Simulation summary

Ti2Nb3N5 (C2/m), -1% uniaxial strain parallel to [100] by PET-MAD-S 1.6 (machine-learned potential) => energy difference ΔE with respect to the unstrained lattice 0.790 meV atom⁻¹, uniaxial stress σ (positive in tension) -2.440 GPa
ScPd3 (Pm-3m), in the unit cell of LaPd3 by DFT (LDA) => mean Fermi speed 3.642 10⁵ m/s
NbMoN2 (P-3m1), -3% uniaxial strain along [0001], other dimensions held by TPSS => density of states within about 0.2 eV of the Fermi energy 0.368 states/eV per atom
FeCo2Ni (P4/mmm) by MACE-MPA-0 (machine-learned potential) => formation enthalpy -0.01 eV/atom
HgZn3S4 (P3m1) by Stillinger-Weber (force field) => lowest optical-branch frequency at the BZ center (negative for an imaginary mode) 45.29 cm^-1
LiPSe2 (C2/m) by DFT-PBE => bulk modulus K 18 GPa
WMoTe4 (P-6m2), +3.6% shear strain between [1-100] and [0001] by DFT (LDA) => calculated direct gap Eg,dir 0.913 eV
Ge7Si5 (C2) by DFT-PBEsol (remark: without LO-TO splitting) => maximum zone-center phonon frequency (no LO-TO splitting) 460 cm^-1
WCr3O8 (Pm) by DFT-PBE => formation enthalpy -1.92 eV/atom
Sn2GeSi2 (R3m), (0001) in-plane biaxial strain of -1% by GFN1-xTB (tight binding) => mean atomic volume 26.3 A^3/atom
GaAlAsSb (P3m1), (0001) in-plane biaxial strain of +0.8% by DFT-PBE (remark: doubtful: the gap is so narrow that the bands may be crossed or inverted) => calculated bandgap energy 0.10 eV
AlGa3As4 (Pm) by DFT (LDA) => ρ_calc 4.980 g/cm³, mean nearest-neighbor separation 2.435 angstrom
2H-silicon by MACE-MPA-0 (machine-learned potential) (remark: without LO-TO splitting) => maximum zone-center phonon frequency (no LO-TO splitting) 420 cm^-1 [expt.: highest zone-centre phonon 516 cm⁻¹ (4-layer polytype, powder, Raman at room temperature)]
B20 PtAl by revPBE (remark: doubtful) => density of states within about 0.2 eV of the Fermi energy 0.172 states/eV per atom
hexagonal close-packed zirconium by DFT-PBEsol => density of states within about 0.2 eV of the Fermi energy 1.024 states/eV per atom, mean Fermi speed 2.888 10⁵ m/s
Pb2Hg3S5 (I-4m2), -1% biaxial strain in the (001) plane by DFT-PBEsol => strain component in the direction normal to (001) 1.461 %
YScSi2O7 (C2), +1.5% biaxial strain in the (001) plane, other dimensions held by DFT (LDA) => effective mass of electrons 2.03 m_0
A15 Cr3Pt (Pm-3n), starting from the Pm-3n structure by DFT (r2SCAN) => ρ_calc 11.75 g/cm³, mean nearest-neighbor separation 2.383 angstrom, a 4.630 angstrom, closest interatomic contact involving platinum 2.588 angstrom [expt.: a = 4.712 Å (diffraction)]
Ni3Cu3Sn2 (Pm), +0.75% uniaxial strain parallel to [001] by MACE-MPA-0 (machine-learned potential) => energy difference ΔE with respect to the unstrained lattice 0.289 meV atom⁻¹, uniaxial stress σ (positive in tension) 0.892 GPa
SiGe (P-6m2) by DFT-PBE => calculated bandgap energy 0.15 eV [expt.: Si0.5Ge0.5 (alloy, amorphous): optical gap 1.45 eV (film, hydrogenated a-Si,Ge:H, about 50 at.% Ge, glow discharge, Tauc plot)]
Li4BaMgSi2 (Pmm2) by DFT (r2SCAN) => mean atomic volume 21.1 A^3/atom
CdZn2SeTe2 (Cm) by r²SCAN+rVV10 => effective mass of electrons 0.10 m_0
CuCoNi (I4mm) by PET-OMat-S (machine-learned potential) (remark: without LO-TO splitting) => maximum zone-center phonon frequency (no LO-TO splitting) 263 cm^-1
SnGe3Se4 (C2/m), -1% biaxial strain in the (001) plane by WC => energy difference ΔE with respect to the unstrained lattice 1.816 meV atom⁻¹, average in-plane stress (tensile positive) -1.263 GPa
BiSbSe3 (Cm) by DFT (LDA) (remark: doubtful: it includes the strain energy of another functional's geometry) => formation enthalpy -0.29 eV/atom
InAuSb2 (P3m1) by DFT (r2SCAN) (remark: doubtful) => mean atomic volume 31.7 A^3/atom
NaCl-type potassium bromide by optB88-vdW => calculated bandgap energy 4.34 eV [expt.: band gap 7.4 eV]
InGa4Sb5 (R3m), -1% uniaxial strain parallel to [0001] by DFT (LDA) => mean atomic volume 28.8 A^3/atom
Sn3S2Se (P-3m1) by DFT (LDA) => mean atomic volume 24.5 A^3/atom
Ge2Sc2Te5 (P-3m1) by rVV10 => effective mass of electrons 0.52 m_0
WSSe, 2D form, biaxial in-plane strain ε = +1% by DFT-PBEsol => lowest optical-branch frequency at the BZ center (negative for an imaginary mode) 201.3 cm^-1
NbRu (P4/mmm), +2.4% uniaxial strain along [110], other dimensions held by DFT-PBEsol (remark: doubtful) => energy difference ΔE with respect to the unstrained lattice 8.138 meV atom⁻¹